Computed values

Mg2PtO4 (Imma); PBEsol; heat of formation -1.85 eV/atom
tetragonal Y2LiSn (P4/mmm, No. 123); PBEsol; electronic density of states near the Fermi level (within about 0.2 eV) 0.811 states/eV per atom; Fermi velocity averaged over the Fermi surface 3.101 10⁵ m/s; G_Hill 33.12 GPa; isotropic Young's modulus in the Voigt–Reuss–Hill (VRH) scheme 82.33 GPa; elastic stiffness coefficient c11 96.59 GPa; elastic stiffness coefficient c12 18.78 GPa
tetragonal Cs2MgSiS4 (I-42m, No. 121); HSE06; calculated band gap 4.48 eV
triclinic Ag2TlBiI4Br2 (P1, No. 1); r²SCAN; V/N 38.7 Å³ per atom
hexagonal NbRuGe (P-6m2, No. 187); PET-OMAD-S (machine-learned potential) (remark: without LO-TO splitting); highest optical phonon frequency at Γ 265 1/cm
RbICl2 (P63/mmc); PBEsol; elastic stiffness coefficient c44 -0.16 GPa
B19′ NiTi, applied [100]–[010] shear of +3.6%; PBEsol+DMFT; long-time d-shell moment in the paramagnet (maximum over sites) 0.110 Bohr magnetons; largest equal-time local magnetic moment of any d shell 1.631 Bohr magnetons; m*/m_band 1.212
rhombohedral CaAl2TiO6 (R3, No. 146); PBEsol+DMFT; long-time d-shell moment in the paramagnet (maximum over sites) 0.033 Bohr magnetons; largest equal-time local magnetic moment of any d shell 1.152 Bohr magnetons
tetragonal CeCuOS (P4/nmm, No. 129); PBEsol; V/N 15.3 Å³ per atom; vs lab value: volume 16.06 Å³/atom (diffraction)
tetragonal Rb2ZnCl4 (I4/mmm, No. 139); PBEsol; elastic stiffness coefficient c13 15.18 GPa; elastic stiffness coefficient c33 42.28 GPa; elastic stiffness coefficient c44 6.05 GPa; Poisson's ratio (Hill) 0.308; longitudinal sound speed in the polycrystalline material 3.278 km s⁻¹; transverse wave speed cT in a polycrystalline solid 1.725 km s⁻¹
monoclinic Sr3CaAu4As4 (C2/m, No. 12); HSE06; calculated band gap 0.00 eV
AgZnHgI5 (P1); PBEsol; harmonic average of the effective mass of holes over crystal directions 0.677 m_e; G_Hill 4.39 GPa; isotropic Young's modulus in the Voigt–Reuss–Hill (VRH) scheme 10.53 GPa; Γ-point frequency of the computational cell's topmost phonon branch 204.7 1/cm; ΔE_mix vs. P1 AgHg2I5 and P1 AgZn2I5 -0.070 meV atom⁻¹; Poisson's ratio (Hill) 0.199
rhombohedral Mg2Zn3S2Te3 (R3m, No. 160); vdW-DF3-opt2; calculated band gap 0.52 eV
rhombohedral In5Al2P4As3 (R3m, No. 160), (0001) biaxial strain, ε∥ = +2.4%, ε⊥ = 0; GFN1-xTB (tight binding); strain energy 12.21 meV atom⁻¹; average of the two in-plane principal stresses (tension taken as positive) 3.075 GPa
PbGeO4 (P21/c); BEEF-vdW; V/N 11.3 Å³ per atom
Al5AsSb4 (R3m); PET-MAD-S 1.6 (machine-learned potential); heat of formation -0.31 eV/atom
hexagonal Nb2CSb (P63/mmc, No. 194), in the unit cell of Hf2CSb; r²SCAN (remark: doubtful); resistivity ρ at 300 K 104.2 uOhm cm
tetragonal TiZrSn2P2 (P4mm, No. 99); PET-MAD-S 1.6 (machine-learned potential); V/N 19.9 Å³ per atom
rhombohedral SrZnAsI (R-3m, No. 166); optB88-vdW; frequency of the lowest Γ-point optical mode (negative values denote imaginary frequencies) 34.93 1/cm
half-Heusler ScAuSn (F-43m, No. 216), at 8 GPa; WC; calculated band gap 0.15 eV
tetragonal Ga3Al2N2P3 (I-4m2, No. 119); LDA (remark: doubtful: it includes the strain energy of another functional's geometry); heat of formation -0.55 eV/atom
cubic CrNi5 (F-43m, No. 216); SevenNet-0 (machine-learned potential) (remark: not the ground state); G_Hill 59.33 GPa; isotropic Young's modulus in the Voigt–Reuss–Hill (VRH) scheme 159.2 GPa; elastic stiffness coefficient c11 228.7 GPa; elastic stiffness coefficient c12 136.6 GPa; elastic stiffness coefficient c44 70.30 GPa; Poisson's ratio (Hill) 0.341
monoclinic Bi4Se4I3Br (Cm, No. 8); PET-OMat-S+D3(BJ) (machine-learned potential); heat of formation -0.60 eV/atom
monoclinic Mg2Zn2STe2Se (Pm, No. 6), in the unit cell of Cd2Zn2STe2Se; PBEsol (remark: without LO-TO splitting); highest optical phonon frequency at Γ 306 1/cm